First-principles data

## SrRuTeO6 (P-31c, No. 163)
HSE06 results
magnetic moment: 0.22 μB per atom

## Fe3Sn2 (R-3m, No. 166)
MS0 results
magnetic moment: 1.32 μB per atom
measured: net moment 1.18 μB/atom (roughly, at 5 K)

## TiNi4 (R-3m)
r2SCAN results
remark: doubtful
magnetic moment: 0.37 μB per atom

## VRhCoPd (Pmmm, No. 47)
MS-PBEl results
remark: doubtful
magnetic moment: 0.20 μB per atom

## MnCu4In3 (P3m1)
r2SCAN results
magnetic moment: 0.52 μB per atom

## MnNi5Al (P4/mmm, No. 123)
rev-vdW-DF2 results
remark: not the ground state
magnetic moment: 0.00 μB per atom

## Sb4MnSe8 (R-3m), +1.6% biaxial strain in the (0001) plane
HSE06 results
remark: doubtful: the run may have ended in a false, metastable or unconverged electronic or spin state
magnetic moment: 0.32 μB per atom

## Cr3Au (Pm-3n, No. 223), at the lattice parameters of V3Au
AM05 results
magnetic moment: 0.00 μB per atom

## RhSi4O10 (P4/ncc, No. 130)
rVV10 results
magnetic moment: 0.20 μB per atom

## Fe6GaTl (P4/mmm), -1.5% biaxial strain in the (001) plane
PBEsol results
magnetic moment: 1.75 μB per atom

## rutile VO2 (P42/mnm)
vdW-DF results
magnetic moment: 0.33 μB per atom

## D019 MoCo3 (P63/mmc), -3% uniaxial strain along [1-100], other dimensions held
LDA results
magnetic moment: 0.00 μB per atom

## V3Rh3Co2 (Immm, No. 71)
r2SCAN results
magnetic moment: 0.30 μB per atom

## YMn2SnSi (I4mm, No. 107)
MVS results
magnetic moment: 0.00 μB per atom

## Cr3NbHf2N6 (P3m1, No. 156)
PBEsol results
magnetic moment: 0.59 μB per atom

## MnIn12 (Im-3, No. 204), at 2 GPa
LDA (VWN) results
magnetic moment: 0.25 μB per atom

## YMnTiSn2 (I-4m2, No. 119)
mBEEF results
remark: doubtful
magnetic moment: 0.30 μB per atom

## SrVO2H (P4/mmm, No. 123)
rSCAN results
magnetic moment: 0.00 μB per atom

## Fe6CN2 (P-31m, No. 162), at 15 GPa
rSCAN results
magnetic moment: 1.16 μB per atom

## ErTi2Ga4 (I4/mmm, No. 139), biaxially strained by +1.5% in the (001) plane
PBEsol results
magnetic moment: 0.38 μB per atom
measured: unstrained ErTi2Ga4 (I4/mmm): saturation moment per atom 1.286 μB (magnetisation)

## UCo5Si3 (P4/mmm, No. 123), biaxially strained by +2.25% in the (001) plane
r2SCAN results
remark: doubtful
magnetic moment: 0.45 μB per atom

## Mn2FeF9 (C2/c, No. 15)
r2SCAN results
magnetic moment: 1.08 μB per atom

## Fe4ZnGa3 (R-3m, No. 166), uniaxial strain ε = -0.8% along [1-100]
HISS results
remark: doubtful: the run may have ended in a false, metastable or unconverged electronic or spin state
magnetic moment: 1.35 μB per atom

## CrCdO6I (P-31c), spins ferromagnetic
r2SCAN results
magnetic moment: 0.33 μB per atom

## Fe7Ni (Cmmm, No. 65), biaxially strained by +3.6% in the (001) plane
r2SCAN results
magnetic moment: 2.40 μB per atom

## Co2NiGa (P4/mmm, No. 123), 90° spin spiral
LDA results
magnetic moment: 0.00 μB per atom

## Mn2CoGe (F-43m, No. 216), at 8 GPa
PBEsol results
magnetic moment: 0.75 μB per atom
measured: Mn2CoGe (F-43m) at ambient pressure: saturation moment per atom 0.7475 μB (polycrystal, 5 K, SQUID)

## CuMoO4 (copper molybdate) (Cmcm, No. 63), uniaxial strain ε = +1.6% along [100]
HSE06 results
magnetic moment: 0.17 μB per atom

## Ba3Mn2FeO9 (P3m1), +1.5% biaxial strain in the (0001) plane, other dimensions held
PBEsol results
magnetic moment: 0.27 μB per atom

## NbMnAl (P6_3/mmc, No. 194), AFM, alternating (11-20) planes
PBEsol results
magnetic moment: 0.00 μB per atom

## BaLaFe2O6 (P4/mmm, No. 123)
PBEsol+SOC results
magnetic moment: 0.67 μB per atom

## zircon-type gadolinium vanadate, uniaxial strain ε = -1.6% along [001]
PBEsol results
magnetic moment: 1.17 μB per atom